First-principles data

Formula & Symmetry & System & observed & Method & Remark & Result \\
\hline
monoclinic Rb$_2$PmBiS$_4$ & P2/m, No. 10 & - & - & r2SCAN+rVV10 & 4f levels left out & calculated fundamental gap including spin–orbit effects 1.87 eV; calculated spin-orbit-corrected direct band-gap energy 2.00 eV \\
monoclinic Sr$_2$CdPuO$_6$ & P2$_1$/c, No. 14 & - & - & r2SCAN+U & - & calculated fundamental gap including spin–orbit effects 1.83 eV \\
Sn$_{0.123}$Mg$_{0.877}$O & Fm$\bar{3}$m, No. 225 & randomly substituted solid solution & - & HSE06 hybrid DFT & The cell didn't keep the structure that is given, since its atoms moved up to 1.1 Å from their sites and it was strained by 7%, so its values are those of a distorted form & calculated fundamental gap including spin–orbit effects 2.34 eV \\
monoclinic HgIr(PO$_4$)$_2$ & C2/m, No. 12 & - & - & r2SCAN meta-GGA & - & calculated fundamental gap including spin–orbit effects 0.13 eV \\
rhombohedral Ba$_3$MgUS$_6$ & R$\bar{3}$c, No. 167 & - & - & r2SCAN+rVV10 & - & calculated fundamental gap including spin–orbit effects 0.45 eV \\
Cs3IrF7 & P4/mbm & - & - & r2SCAN meta-GGA & - & calculated fundamental gap including spin–orbit effects 0.82 eV \\
trigonal TlPbErCl$_6$ & P$\bar{3}$1c, No. 163 & - & - & r2SCAN+rVV10 & 4f levels left out & calculated fundamental gap including spin–orbit effects 3.68 eV; calculated spin-orbit-corrected direct band-gap energy 3.71 eV \\
orthorhombic PbHoCuSe$_3$ & Pnma, No. 62 & - & - & HSE06 hybrid DFT & 4f levels left out & calculated fundamental gap including spin–orbit effects 1.65 eV; calculated spin-orbit-corrected direct band-gap energy 1.88 eV \\
monoclinic Rb$_2$NpPuS$_4$ & P2/m, No. 10 & - & - & r2SCAN+rVV10 & - & calculated fundamental gap including spin–orbit effects 0.28 eV \\
CdSnAsP & I-42d & random alloy & - & HSE06 hybrid DFT & - & calculated fundamental gap including spin–orbit effects 0.69 eV \\
rhombohedral Rb$_4$Pr$_3$BiS$_8$ & R$\bar{3}$m, No. 166 & - & - & HSE06 hybrid DFT & 4f levels left out & calculated fundamental gap including spin–orbit effects 2.98 eV \\
orthorhombic CsSr$_2$NpO$_5$ & Immm, No. 71 & - & - & r2SCAN meta-GGA & - & calculated fundamental gap including spin–orbit effects 1.02 eV \\
rhombohedral TlErIn$_2$Br$_6$ & R3, No. 146 & - & - & HSE06 hybrid DFT & 4f levels left out & calculated fundamental gap including spin–orbit effects 3.39 eV; calculated spin-orbit-corrected direct band-gap energy 3.45 eV \\
trigonal BaHgUBr$_6$ & P$\bar{3}$1c, No. 163 & - & - & r2SCAN+rVV10 & - & calculated fundamental gap including spin–orbit effects 0.46 eV \\
cubic Pb$_2$HoAl$_3$O$_8$ & Pn$\bar{3}$m, No. 224 & - & - & HSE06 hybrid DFT & 4f levels left out & calculated fundamental gap including spin–orbit effects 3.56 eV; calculated spin-orbit-corrected direct band-gap energy 3.89 eV \\
IrCs$_3$Cl$_7$ & P4/mbm, tetragonal & - & - & r2SCAN+rVV10 & - & calculated fundamental gap including spin–orbit effects 0.52 eV \\
half-Heusler ScPdSb & F$\bar{4}$3m, No. 216 & - & band gap = 0.23 eV & GW (G0W0@r2SCAN) & - & calculated fundamental gap including spin–orbit effects 0.33 eV \\
Tm$_2$PbS$_4$ & Pnma, orthorhombic & - & - & HSE06 hybrid DFT & 4f levels left out & calculated fundamental gap including spin–orbit effects 2.64 eV; calculated spin-orbit-corrected direct band-gap energy 2.91 eV \\
trigonal PbSmInBr$_6$ & P$\bar{3}$1c, No. 163 & - & - & HSE06 hybrid DFT & 4f levels left out & calculated fundamental gap including spin–orbit effects 3.09 eV; calculated spin-orbit-corrected direct band-gap energy 3.09 eV \\
monoclinic Na$_3$Pm$_2$BiTe$_6$ & C2/m, No. 12 & - & - & HSE06 hybrid DFT & 4f levels left out & calculated fundamental gap including spin–orbit effects 1.80 eV; calculated spin-orbit-corrected direct band-gap energy 1.84 eV \\
AgHg2BSe4 & I-4 & - & - & GW (G0W0@HSE06) & - & calculated fundamental gap including spin–orbit effects 0.85 eV; calculated spin-orbit-corrected direct band-gap energy 0.85 eV \\
La4SnP2 & Cmcm & - & - & r2SCAN+rVV10 & - & calculated fundamental gap including spin–orbit effects 0.00 eV \\
monoclinic LaTaN$_3$ & C2/m, No. 12 & - & - & r2SCAN meta-GGA & - & calculated fundamental gap including spin–orbit effects 0.00 eV \\
monoclinic Rb$_2$Np$_2$ZrS$_6$ & C2/m, No. 12 & - & - & r2SCAN+rVV10 & - & calculated fundamental gap including spin–orbit effects 0.26 eV \\